First-principles data

| compound | space group | case | lab value | functional | volume [Å³/atom] |
|---|---|---|---|---|---|
| Ti4SnSiC2 | #187 | ε_[11-20] = +0.5%, uniaxial | - | HSE06 hybrid DFT | 13.7 |
| GeO2 | C2/m | +0.5% uniaxial strain along [001] | unstrained GeO2 (P42/mnm): volume 9.26 Å³/atom (diffraction) | rigid-ion Morse (force field) | 24.0 |
| Cu3In2 | #164 | - | - | SG4 | 16.4 |
| HfZr3N4 | #12 | ε_[100] = -0.75%, uniaxial | - | vdW-DF2 | 12.7 |
| Rb2CaBr2I2 | #139 | - | - | rSCAN | 42.3 |
| SnGeO3 | Cmcm | - | - | TM | 12.4 |
| InAl3N2P2 | #156 | - | - | DFT (PBEsol) | 16.5 |
| P9Se4S2 | #2 | - | - | DFT (PBEsol) | 20.6 |
| CrPt3 | #139 | non-spin-polarized | CrPt3 (Pm-3m): volume 14.52 Å³/atom (diffraction) | DFT (PBEsol) | 14.1 |
| Ta3Mo5 | Imm2 | at 4 GPa | - | EAM (force field) | 16.1 |
| Ca2H3Br | #164 | ε_[0001] = +1.6%, uniaxial | - | HSE06 hybrid DFT | 15.3 |
| Li3RhO4 | I4/mmm | - | - | MACE-MPA-0 (machine-learned potential) | 11.2 |